Simulation summary

* TeSe3O8 (space group Ama2), -2% uniaxial strain along [010]: r2SCAN+D3(BJ) volume 15 Å³ per atom
* orthorhombic Al$_{3}$SbSe$_{2}$ (space group Immm, No. 71), P = 0.5 GPa: GGA-PBEsol volume 21 Å³ per atom
* WTaC2 (space group P-3m1): SevenNet-l3i5 (machine-learned potential) volume 11 Å³ per atom
* cubic Co$_{3}$InN (space group Pm$\bar{3}$m, No. 221): MACE-MPA-0 (machine-learned potential) volume 11 Å³ per atom
* half-Heusler PdSbSc (space group F$\bar{4}$3m, No. 216), +0.5% (001) biaxial strain: PET-OMat-S (machine-learned potential) volume 22 Å³ per atom
* SnGe7C4 (space group P3m1): PET-MAD-S 1.6 (machine-learned potential) volume 16 Å³ per atom
* tetragonal Ag$_{8}$Ga (space group I4/mmm, No. 139): LDA volume 16 Å³ per atom
* tetragonal Pd$_{2}$SnTi (space group I4/mmm, No. 139): AM05 volume 16 Å³ per atom
* tetragonal AuInSn$_{2}$ (space group P4mm, No. 99): PET-OMAD-S (machine-learned potential) volume 23 Å³ per atom
* tetragonal Ge$_{2}$LaPdSi (space group I4mm, No. 107), +2% (100) biaxial strain: GGA-PBEsol volume 19 Å³ per atom
* rhombohedral I$_{6}$In$_{2}$LuRb (space group R3, No. 146): r²SCAN volume 48 Å³ per atom
* Cs2RbIrCl6 (space group Fm-3m): vdW-DF-cx volume 30 Å³ per atom
* InAlWO6 (space group P-31c): r²SCAN volume 11 Å³ per atom
* cooperite (PtS), -2.4% (110) biaxial strain: PET-OMat-S (machine-learned potential) volume 19 Å³ per atom [measured: unstrained PtS (P42/mmc): volume = 18.36 Å³/atom (diffraction)]
* monoclinic O$_{2}$Zr (space group C2/m, No. 12): PET-OMat-S (machine-learned potential) volume 15 Å³ per atom [measured: O2Zr (P21/c): volume = 11.74 Å³/atom (diffraction)]
* PtCu4 (space group I4/m): HSE volume 13 Å³ per atom
* tetragonal ordered In$_{0.5}$Al$_{0.5}$Ag$_{3}$ (space group P4/mmm, No. 123): rev-vdW-DF2 volume 18 Å³ per atom
* monoclinic Nb$_{2}$O$_{5}$ (space group C2/m, No. 12): r²SCAN volume 17 Å³ per atom [measured: volume = 14.64 Å³/atom (diffraction)]
* hexagonal AlMgY (space group P6$_{3}$/mmc, No. 194): HSEsol+SOC volume 23 Å³ per atom
* hexagonal Ag$_{2}$Au$_{3}$Ba (space group P6/mmm, No. 191): MACE-MPA-0 (machine-learned potential) volume 23 Å³ per atom
* NbV2Zn3 (space group C2/m): HSE volume 14 Å³ per atom
* monoclinic C$_{6}$MoNb$_{2}$TaTi$_{2}$ (space group C2, No. 5), -1.5% (001) biaxial strain: GGA-PBEsol volume 10 Å³ per atom
* rhombohedral InLiO$_{2}$ (space group R$\bar{3}$m, No. 166): GGA-PBEsol volume 11 Å³ per atom
* YFAt2 (space group Cm): r2SCAN+D3(BJ) volume 30 Å³ per atom
* monoclinic KLa$_{2}$NbO$_{6}$ (space group C2/m, No. 12), +3% (010) biaxial strain: r²SCAN volume 17 Å³ per atom
* orthorhombic BrI$_{2}$K$_{2}$Na (space group Immm, No. 71): PET-OMat-S (machine-learned potential) volume 40 Å³ per atom
* triclinic AuCdCuGeS$_{3}$Te (space group P1, No. 1), P = 4 GPa: HSE volume 22 Å³ per atom
* orthorhombic Li$_{2}$O$_{3}$Zr (space group Cmmm, No. 65): LDA volume 10 Å³ per atom
* HfCuSn (space group F-43m): HSE volume 20 Å³ per atom
* trigonal CsF$_{6}$LiSn (space group P312, No. 149): SevenNet-0 (machine-learned potential) volume 19 Å³ per atom
* ScInN2 (space group P-4m2): GGA-PBEsol volume 15 Å³ per atom
* trigonal S$_{5}$TeZr$_{3}$ (space group P3m1, No. 156), P = 3 GPa: r2SCAN+D3(BJ) volume 22 Å³ per atom